DFT results

formula; symmetry; system; theory; computed band-gap energy [eV]; experiment
ordered GeS1.75Te0.25; #6; -; r2SCAN+D3(BJ); 0.00; -
IrAl2; #189; -; HSE03; 0.00; -
CaPtGe; #44; 4.5 GPa; HSEsol; 0.00; -
ZrGeSb; P4/nmm; +2% uniaxial strain along [001], other dimensions held; PBEsol; 0.00; -
PbSnSSe; R3m; +1.6% uniaxial strain along [1-100]; HSE06; 0.47; -
Zn2Hf2SO5; P1; -; HSE06; 3.66; -
SrTiN2; #129; -; TASK; 1.43; band gap 1.63 eV (polycrystal, optical absorption edge)
Ba2AgAs; #225; -; HSE03; 0.41; -
Y2SnS; #166; in the Y2GeS lattice; HSEsol; 0.00; -
Mg3Y2Hf; #123; -; mBEEF; 0.00; -
TlSbF4; C2; on the lattice of TlAsF4; HSE06; 4.87; -
Ta2NbCN2; #40; in the Ta2VCN2 lattice; HISS+SOC; 0.00; -
PdAu4Sn; C2/m; -; r2SCAN; 0.00; -
TaSnPtS6; #8; -; r2SCAN+rVV10; 0.00; -
RuCo3Ni2; #156; -; rMS-RPBEl; 0.00; -
ordered HgS0.375Se0.625; #160; -; HSE06; 0.00; -